First-principles data

compound & space group & system & functional & remark & result & lab value \\
\hline
thallium manganese niobium oxide Tl$_2$MnNb$_6$O$_{18}$ & P-3m1, no. 164 & - & PBE+U & - & average volume per atom 15.5 Å^3/atom & - \\
vanadium platinum telluride VPtTe$_4$ & P2/m, no. 10 & - & PBE & - & DOS near E$_F$ (about ±0.2 eV) 0.553 states/eV per atom; degree of spin polarisation around E$_F$ 44.33 %; largest on-site spin moment 2.059 Bohr magnetons & - \\
intermetallic Nb$_3$MoRu$_4$ & Pmmm, no. 47 & at 5 GPa & r2SCAN & - & largest Mo–ligand distance in the first coordination shell 2.984 Å; volume change -1.952 % & - \\
tantalum niobium carbide TaNbC$_2$ & P-6, no. 174 & - & LDA & - & DOS near E$_F$ (about ±0.4 eV) 0.535 states/eV per atom & - \\
TiSiO$_4$ & F-43m, no. 216 & +1.2% shear strain between [110] and [001] & PBE & doubtful & hole eff. mass (directional harmonic avg.) 1.670 m0 & - \\
manganese cobalt germanide MnCoGe & P6$_3$/mmc, no. 194 & +2% biaxial strain in the (0001) plane & r2SCAN & doubtful & strain-induced change in total energy 11.23 meV atom⁻¹; average in-plane stress (tensile positive) 7.009 GPa & - \\
RbMg4ScAs4 & P2/m & +3% biaxial strain in the (001) plane & PBE & - & hole eff. mass (directional harmonic avg.) 0.244 m0 & - \\
Zr$_4$Al$_2$CN & P-3m1, no. 164 & - & r2SCAN & - & DOS near E$_F$ (about ±0.2 eV) 0.360 states/eV per atom & - \\
cadmium manganese chloride CdMnCl$_4$ & - & nanosheet, +2% uniaxial strain in its plane, at right angles to a shortest lattice vector & PBE & - & IP 6.48 eV & - \\
magnesium zinc oxide MgZnO$_2$ & P3m1, no. 156 & - & PBE+D3(BJ) & doubtful: it includes the strain energy of another functional's geometry & formation energy -2.07 eV/atom & - \\
TiRuTe & F-43m & +4.5% biaxial strain in the (111) plane, other dimensions held & r2SCAN & doubtful & conduction-band effective mass 0.73 m0 & - \\
intermetallic ZnLiAl & P4mm, no. 99 & on the lattice of ZnGaAl & PBEsol & - & average nearest-neighbor distance 2.732 Å; average nearest-neighbor distance at the 9-coordinate Li site 2.758 Å & - \\
ScIn$_2$P$_2$As & P-6m2, no. 187 & - & LDA & - & DOS near E$_F$ (about ±0.2 eV) 0.139 states/eV per atom & - \\
CsCl-type MnHg & - & - & PBE & - & average volume per atom 18.1 Å^3/atom & volume = 18.38 Å³/atom (diffraction) \\
intermetallic MnFeCo$_3$Pd$_3$ & P4mm, no. 99 & - & WC & - & DOS near E$_F$ (about ±0.2 eV) 0.952 states/eV per atom; degree of spin polarisation around E$_F$ -62.48 %; largest on-site spin moment 3.634 Bohr magnetons & - \\
GeSe & - & nanosheet, +1.6% uniaxial strain in its plane, at right angles to a shortest lattice vector, other dimensions held & PBE & doubtful & CBM depth below vacuum 3.82 eV & - \\